Calculated properties

In experiments on SiO2 (P3221) at ambient pressure, the volume is 13.03 Å³/atom (diffraction).
Task: estimate the HSE06+D3(BJ) result for orthorhombic silica (SiO2) (No. 72) (at 6 GPa).
Answer: volume 10.6 Å³ per atom

Q: What does PET-MAD-S 1.6 (machine-learned potential) give for Sn2SiGe5 (Cm) (+2% biaxial strain in the (001) plane)?
A: The volume is 26.0 Å³ per atom.

Task: estimate the r²SCAN result for trigonal InGeSbTe3 (No. 156).
Answer: volume 30.5 Å³ per atom

Task: estimate the GGA-PBEsol result for tetragonal ZrHfN2O (No. 107) (at 6 GPa).
Answer: volume 16.7 Å³ per atom